Computed values

When PbSnTe2 (No. 38) is calculated with rev-vdW-DF2, the average volume per atom is 33 Å3/atom.

When BaSc2HfO6 (P4/mmm) is calculated with DFT-r2SCAN, the average volume per atom is 13 Å3/atom.

When BaYAgSe3 (No. 63) is calculated with DFT-PBEsol, the average volume per atom is 26 Å3/atom. In experiments on it, the volume is 26.36 Å³/atom (diffraction).

We ran SevenNet-0 (machine-learned potential) on Zr2AlC MAX phase (P63/mmc) and found that its average volume per atom is 18 Å3/atom.

When Mg2AlSbN4 (No. 31) (uniaxially strained by -1.5% along [001]) is calculated with DFT-HSE06, the average volume per atom is 12 Å3/atom.

We ran PET-OMat-S (machine-learned potential) on Co2FeGa (No. 225) and found that its average volume per atom is 12 Å3/atom. As measured, Co2FeGa (Fm-3m) has a volume of 11.80 Å³/atom (diffraction).

When Mg4Ta2O9 (No. 165) (P-3c1-type order, 17% pairs of dissimilar atoms) is calculated with DFT-PBEsol, the average volume per atom is 12 Å3/atom. In experiments on Mg4Ta2O9 (P-3c1), the volume is 10.82 Å³/atom (diffraction).

When Y2TaNbO8 (No. 3) is calculated with DFT-PBEsol, the average volume per atom is 12 Å3/atom.

When MnFe2Co4Pd2 (No. 156) is calculated with PET-OMat-S (machine-learned potential), the average volume per atom is 12 Å3/atom.

When Nb3Co2NiSi3 (No. 156) is calculated with SCAN, the average volume per atom is 15 Å3/atom.

When B7NP6 (No. 119) is calculated with PET-OMat-S (machine-learned potential), the average volume per atom is 11 Å3/atom.

When rhombohedral YOF (R-3m) is calculated with PET-OMat-S+D3(BJ) (machine-learned potential), the average volume per atom is 13 Å3/atom. When YOF (R-3m) is measured, the volume is 13.10 Å³/atom (diffraction).

When Ba2BiI (No. 123) is calculated with WC, the average volume per atom is 43 Å3/atom.

We ran DFT-PBEsol on In2Ga3N5 (No. 160) (uniaxially strained by +1% along [11-20]) and found that its average volume per atom is 13 Å3/atom.

When HgPb3Se2Te2 (No. 160) is calculated with GFN1-xTB (tight binding), the average volume per atom is 27 Å3/atom.

We ran PET-MAD-S 1.6+D3(BJ) (machine-learned potential) on MgSn5O6 (No. 99) (at 3 GPa) and found that its average volume per atom is 16 Å3/atom.